DFT results

According to r²SCAN+D3(BJ), Ti2Al (100) in #62 (10.2-Å-thick slab) has a surface energy γ of 2.49 J/m2.
According to LDA, substitutional Ge on the In site (site 2 of 3) in In3B3P5As in #156 (1 out of 9) has an electronic DOS in a window of about ±0.4 eV centered on the Fermi energy of 0.203 states/eV per atom.
At the HSE06 level, Ba2Cu2CoO2S2 in I4/mmm shows a max. atomic spin moment ms of 2.602 μ_B. When it is measured, the ordered moment is 4.5 μB (for Co, 5 K, powder neutron diffraction).
According to PBEsol, Mg6AuBi2 (10-10) in #189 (13.2-Å-thick slab) has an E_vac − EF of 3.64 eV.
At the PBEsol level, MnAu2Ag in #119 shows a frequency of the lowest Γ-point optical mode (negative values denote imaginary frequencies) of 97.43 1/cm.
According to LDA, Sb substituting for Ge in A15 V3Ge in Pm-3n (1 in 8) (remark: doubtful: it includes the strain energy of another functional's geometry) has an energy of substitution of 0.63 eV.
At the PBEsol+DMFT level, SnMoO4 in I41md (remark: not the ground state) shows a maximum dynamically screened moment of a d shell in the paramagnetic state of 1.757 μ_B and a largest instantaneous d-electron local moment of 2.162 μ_B.
According to r²SCAN, a neutral Hf interstitial in HfIrGa5 in P4/mmm (28-atom cell, from the pure elements) has a ΔEf of -0.02 eV.
According to HISS, the (10-10) surface of BaPdO3 in P63mc (14.7 Å film) has a calculated VBM–CBM gap of 4.10 eV.
At the rev-vdW-DF2 level, the (11-20) surface of CsRhSe2 in P-3m1 (9.7 Å film) shows a calculated VBM–CBM gap of 0.22 eV.
According to r²SCAN, a neutral Ga vacancy (site 1 of 6) in InGa6P5As2 in R3m (42-atom cell, from the pure elements) has a ΔEf of 4.67 eV.
At the HSE06 level, the (110) surface of FrTlCl3 in Fm-3m (15.6 Å film) shows an electron affinity χ of 4.45 eV.